crystal  symmetry  case  functional  result  lab value
Ti2InC  P6_3/mmc  pressure: 7.5 GPa  PBE+SOC  average DOS within approximately ±0.2 eV of the Fermi level 0.301 states/eV per atom  -
MoNbAlC  P-6m2  -  PBEsol  average DOS within approximately ±0.2 eV of the Fermi level 0.420 states/eV per atom; VRH shear modulus G 127.4 GPa; E_VRH 313.7 GPa; elastic stiffness c11 349.6 GPa; elastic stiffness c12 86.22 GPa; elastic stiffness c13 139.7 GPa  -
SrZn5  P6/mmm  -  PBE  average DOS within approximately ±0.2 eV of the Fermi level 0.400 states/eV per atom  -
CsCl-type TiRu  -  -  r²SCAN  average DOS within approximately ±0.2 eV of the Fermi level 0.226 states/eV per atom; ⟨v_F⟩ 7.437 10⁵ m/s  -
cubic TiH2  -  -  rev-vdW-DF2  average DOS within approximately ±0.2 eV of the Fermi level 0.585 states/eV per atom; ⟨v_F⟩ 1.899 10⁵ m/s  -
Ta3HfC4  P4/mmm  lattice parameters set to Ta3TiC4 values  r²SCAN  average DOS within approximately ±0.2 eV of the Fermi level 0.284 states/eV per atom  -
LaPt5  P6/mmm  -  AM05  average DOS within approximately ±0.2 eV of the Fermi level 0.714 states/eV per atom  -
InB3P4  P-4m2  -  PBEsol  average DOS within approximately ±0.2 eV of the Fermi level 0.101 states/eV per atom; VRH shear modulus G 82.23 GPa; E_VRH 203.7 GPa; elastic stiffness c11 233.9 GPa; elastic stiffness c12 66.93 GPa; elastic stiffness c13 78.40 GPa  -
TaIr2Al  P4/mmm  -  PBEsol  average DOS within approximately ±0.2 eV of the Fermi level 0.418 states/eV per atom; ⟨v_F⟩ 7.126 10⁵ m/s; VRH shear modulus G 143.6 GPa; E_VRH 366.5 GPa; elastic stiffness c11 489.6 GPa; elastic stiffness c12 143.2 GPa  -
HgS  P3_121  -  PBE  average DOS within approximately ±0.2 eV of the Fermi level 0.311 states/eV per atom  -
YZnSn  P63/mmc  -  PBEsol  average DOS within approximately ±0.2 eV of the Fermi level 0.450 states/eV per atom; isotropically averaged Drude plasma energy 4.195 eV; ω_p (basal plane) 3.831 eV; c-axis Drude plasma frequency 4.841 eV; ρ × λ (directional average) 16.83 10⁻¹⁶ Ω m²; ρλ perpendicular to the c-axis 20.05 10⁻¹⁶ Ω m²  -
Au  Fm-3m  -  r²SCAN  average DOS within approximately ±0.2 eV of the Fermi level 0.271 states/eV per atom; ⟨v_F⟩ 14.21 10⁵ m/s; isotropically averaged Drude plasma energy 9.142 eV; ρ × λ (directional average) 8.511 10⁻¹⁶ Ω m²  plasma energy = 8.45 eV (Drude fit to optical data)
PtCu3  Pm-3m  +2.4% uniaxial strain parallel to [001]  LDA  average DOS within approximately ±0.2 eV of the Fermi level 0.450 states/eV per atom; ⟨v_F⟩ 5.125 10⁵ m/s; energy difference ΔE with respect to the unstrained lattice 2.239 meV atom⁻¹  -
rock salt TiN  Fm-3m  -  PBE  average DOS within approximately ±0.2 eV of the Fermi level 0.427 states/eV per atom; ⟨v_F⟩ 6.982 10⁵ m/s  -
ZrWSi  P3m1  -  LDA (VWN)  average DOS within approximately ±0.2 eV of the Fermi level 0.548 states/eV per atom; ⟨v_F⟩ 4.099 10⁵ m/s  -
γ-MoC  P-6m2  at 15 GPa  PBE  average DOS within approximately ±0.2 eV of the Fermi level 0.205 states/eV per atom; ⟨v_F⟩ 5.797 10⁵ m/s  -
AlB2-type NbB2  P6/mmm  at 4 GPa  LDA  average DOS within approximately ±0.2 eV of the Fermi level 0.321 states/eV per atom; ⟨v_F⟩ 8.605 10⁵ m/s  -
fluorite-type AuGa2  -  -  revPBE  average DOS within approximately ±0.2 eV of the Fermi level 0.334 states/eV per atom; ⟨v_F⟩ 11.59 10⁵ m/s  -
AlB2-type MgB2  P6/mmm  at 20 GPa  r²SCAN  average DOS within approximately ±0.2 eV of the Fermi level 0.206 states/eV per atom; ⟨v_F⟩ 9.069 10⁵ m/s; isotropically averaged Drude plasma energy 7.570 eV; ω_p (basal plane) 7.621 eV; c-axis Drude plasma frequency 7.466 eV; ρ × λ (directional average) 8.460 10⁻¹⁶ Ω m²  MgB2 (P6/mmm): plasma energy = 6.3 eV (roughly, along c, from the spectral weight below 1.7 eV, at room temperature, by ellipsometry and reflectivity, on a single crystal); MgB2 (P6/mmm) at ambient pressure: plasma energy = 6.3 eV (in the basal plane, 295 K, ellipsometry and reflectivity)
B2 MgY  Pm-3m  -  r²SCAN  average DOS within approximately ±0.2 eV of the Fermi level 1.120 states/eV per atom; ⟨v_F⟩ 3.434 10⁵ m/s; isotropically averaged Drude plasma energy 4.188 eV; ρ × λ (directional average) 11.61 10⁻¹⁶ Ω m²  -
NbRuPtAl  P4mm  -  r²SCAN  average DOS within approximately ±0.2 eV of the Fermi level 0.668 states/eV per atom; ⟨v_F⟩ 3.961 10⁵ m/s  -
hcp La  -  -  PBE  average DOS within approximately ±0.2 eV of the Fermi level 1.972 states/eV per atom  -
hcp Zn  P63/mmc  -  r²SCAN  average DOS within approximately ±0.2 eV of the Fermi level 0.173 states/eV per atom; ⟨v_F⟩ 15.14 10⁵ m/s  -
hexagonal VB2  -  +4.5% [0001]/[11-20] shear strain  PBEsol  average DOS within approximately ±0.2 eV of the Fermi level 0.391 states/eV per atom; ⟨v_F⟩ 5.020 10⁵ m/s; isotropically averaged Drude plasma energy 6.149 eV; ρ × λ (directional average) 7.125 10⁻¹⁶ Ω m²; energy difference ΔE with respect to the unstrained lattice 11.69 meV atom⁻¹; shear stress component 10.92 GPa  -
Mo2TaWN2  P4mm  -  PBEsol  average DOS within approximately ±0.2 eV of the Fermi level 0.347 states/eV per atom; VRH shear modulus G 167.3 GPa; E_VRH 430.8 GPa; elastic stiffness c11 563.3 GPa; elastic stiffness c12 270.9 GPa; elastic stiffness c13 211.0 GPa  -
Mo3Si  Pm-3n  lattice parameters set to V3Si values  SCAN  average DOS within approximately ±0.2 eV of the Fermi level 0.405 states/eV per atom  -
body-centered cubic Rb  -  (001)-plane biaxial strain: -0.8%  r²SCAN  average DOS within approximately ±0.2 eV of the Fermi level 0.827 states/eV per atom; ⟨v_F⟩ 8.180 10⁵ m/s; isotropically averaged Drude plasma energy 3.814 eV; ω_p (basal plane) 3.814 eV; c-axis Drude plasma frequency 3.813 eV; ρ × λ (directional average) 26.55 10⁻¹⁶ Ω m²  unstrained Rb (Im-3m): plasma energy = 3.65 eV (from optical plasma edge, core polarisation neglected)
HfC  Fm-3m  lattice parameters set to NbC values  PBE  average DOS within approximately ±0.2 eV of the Fermi level 0.138 states/eV per atom; isotropically averaged Drude plasma energy 3.525 eV; ρ × λ (directional average) 28.32 10⁻¹⁶ Ω m²  -
TiNb  Pm-3m  -  r²SCAN  average DOS within approximately ±0.2 eV of the Fermi level 1.952 states/eV per atom; ⟨v_F⟩ 3.917 10⁵ m/s; isotropically averaged Drude plasma energy 7.638 eV; ρ × λ (directional average) 3.997 10⁻¹⁶ Ω m²  -
HfZrCN  P3m1  -  r²SCAN  average DOS within approximately ±0.2 eV of the Fermi level 0.287 states/eV per atom; ⟨v_F⟩ 5.539 10⁵ m/s; VRH shear modulus G 151.6 GPa; E_VRH 377.0 GPa; elastic stiffness c11 479.4 GPa; elastic stiffness c12 155.4 GPa  -
RhPtTi2  P4/mmm  lattice parameters set to RhPtAl2 values  PBEsol  average DOS within approximately ±0.2 eV of the Fermi level 1.300 states/eV per atom; ⟨v_F⟩ 3.415 10⁵ m/s  -
NbMoN2  P6_3/mmc  -  PBEsol  average DOS within approximately ±0.2 eV of the Fermi level 0.284 states/eV per atom; VRH shear modulus G 249.2 GPa; E_VRH 606.7 GPa; elastic stiffness c11 623.4 GPa; elastic stiffness c12 189.7 GPa; elastic stiffness c13 202.1 GPa  -